Calculated properties

crystal & space group & system & measured & theory & remark & result \\
\hline
NiYSe & Amm2 & - & - & r2SCAN+rVV10 & - & E_f -1.19 eV/atom \\
Hf2InC MAX phase & - & at 16 GPa & - & r2SCAN & - & average DOS within approximately ±0.2 eV of the Fermi level 0.227 states/eV per atom \\
Mo5 W2 Zr1 & #139 & on the lattice of TaW2Mo5 & - & PBEsol & - & calculated band gap 0.00 eV \\
In1 Pd1 Ta1 & #63 & - & - & r2SCAN+D3(BJ)-ATM & - & E_f -0.21 eV/atom \\
ordered Sn0.125Ge0.625Si0.25 & #35 & +1.5% biaxial strain in the (001) plane & - & HISS+SOC & - & calculated band gap 0.59 eV \\
Mo3 Ni1 Ru2 & #187 & - & - & PBEsol & - & calculated band gap 0.00 eV \\
cubic ZnS & - & - & volume 19.84 Å³/atom (diffraction) & PBEsol & - & mean atomic volume 19.2 Å^3/atom \\
As1 In4 N3 & #6 & - & - & r2SCAN+SOC & - & mean atomic volume 18.3 Å^3/atom \\
MgGa4 & I4/m & - & - & PBEsol & - & E_f -0.07 eV/atom \\
Cd2 Hg1 O6 Zn3 & #156 & - & - & r2SCAN & without LO-TO splitting & highest-frequency Γ mode without LO–TO splitting 580 cm⁻¹ \\
Ca2 O7 Ta2 & #12 & - & - & r2SCAN+D3(BJ) & doubtful: it includes the strain energy of another functional's geometry & E_f -3.28 eV/atom \\
Br1 Cl2 I3 Y2 & #1 & - & - & rVV10 & - & bulk modulus B0 11 GPa \\